{"formula": "rhombohedral ordered Mg₀.₄Zn₀.₆Se", "sg": "R3m", "case": "at the lattice parameters of Mg₂Zn₃S₅", "xc": "DFT-PBEsol", "computed band gap [eV]": 2.06}
{"formula": "rhombohedral Zn₂CdBe₂S₅", "sg": "R3m", "xc": "DFT-HSE06", "computed band gap [eV]": 3.22}
{"formula": "rhombohedral Cu₃Ir₄", "sg": "R3", "case": "10 GPa", "xc": "DFT (LDA)", "computed band gap [eV]": 0.00}
{"formula": "MgO", "sg": "Fm-3m", "case": "+4.5% shear strain between [001] and [110]", "xc": "DFT-HSE06", "computed band gap [eV]": 6.32, "measured": "unstrained MgO (magnesia, Fm-3m): band gap 7.8 eV"}
{"formula": "BiPSe2I2", "sg": "Pm", "xc": "r2SCAN0", "computed band gap [eV]": 2.00}
{"formula": "Sc2InN3", "sg": "P-3m1", "case": "+1% uniaxial strain along [0001]", "xc": "evGW0@PBEsol", "computed band gap [eV]": 2.22}
{"formula": "tetragonal InRbF₂Cl₂", "sg": "P4/mmm", "case": "at the lattice parameters of CsInF₂Cl₂", "xc": "RS-DDH", "computed band gap [eV]": 6.64}
{"formula": "tetragonal InK₃Br₄", "sg": "I4/mmm", "case": "+3.6% biaxial (001) strain at constant perpendicular cell length", "xc": "DFT-HSE06", "computed band gap [eV]": 3.36}
{"formula": "monoclinic ordered Cu₂Al₀.₅Ga₀.₅S₃", "sg": "Cm", "case": "+1.2% biaxial strain parallel to (001)", "xc": "DFT-r2SCAN", "computed band gap [eV]": 0.00}
{"formula": "orthorhombic CN", "sg": "Pnnm", "case": "+0.8% biaxial strain parallel to (010)", "xc": "DFT-HSE06", "computed band gap [eV]": 5.19}
{"formula": "tetragonal ZnAgNaSiTe₄", "sg": "I4̄", "xc": "DFT-PBEsol", "computed band gap [eV]": 1.19}
{"formula": "monoclinic SrBaGeSe₄", "sg": "Pm", "xc": "DFT-HSE06", "computed band gap [eV]": 2.34}
{"formula": "orthorhombic WScN₃", "sg": "Ama2", "case": "at the lattice parameters of YWN₃", "xc": "GW (G₀W₀@HSE06)", "computed band gap [eV]": 2.22}
{"formula": "orthorhombic AgYSrSeTe₂", "sg": "Cmcm", "xc": "DFT-HSE06", "computed band gap [eV]": 1.63}
{"formula": "TiV3", "sg": "Cmcm", "xc": "DFT-PBEsol", "computed band gap [eV]": 0.00}
{"formula": "tetragonal AuCa₂SrN", "sg": "P4/mmm", "xc": "DFT-HSE06", "computed band gap [eV]": 0.00}
{"formula": "rhombohedral GaTe", "sg": "R3̄m", "xc": "HSE06+D3", "computed band gap [eV]": 0.90, "measured": "GaTe (C2/m): band gap 1.65 eV (micro-photoluminescence)"}
{"formula": "orthorhombic CuIrTi", "sg": "Cmcm", "case": "2.5 GPa", "xc": "HSEsol", "computed band gap [eV]": 0.00}
{"formula": "triclinic Cd₅PbTe₃S₃", "sg": "P1", "xc": "SOGGA", "computed band gap [eV]": 1.09}
{"formula": "trigonal Be₇CdS₅Se₃", "sg": "P3m1", "case": "+0.5% biaxial strain parallel to (0001)", "xc": "DFT-PBEsol", "computed band gap [eV]": 1.79}
{"formula": "hexagonal MoTiW₂Te₈", "sg": "P6̄m2", "case": "under uniaxial strain of +1.5% in the [112̄0] direction", "xc": "r2SCAN+rVV10", "computed band gap [eV]": 0.00}
{"formula": "monoclinic ordered In₀.₄Ga₀.₆As₀.₈Sb₀.₂", "sg": "Cm", "xc": "LC-ωPBE", "computed band gap [eV]": 5.34}
{"formula": "MgCd3Te4", "sg": "I-42m", "xc": "HSEsol", "computed band gap [eV]": 1.81}
{"formula": "HfZr3Zn2", "sg": "P4mm", "case": "on the lattice of HfZr3Cu2", "xc": "AM05", "computed band gap [eV]": 0.00}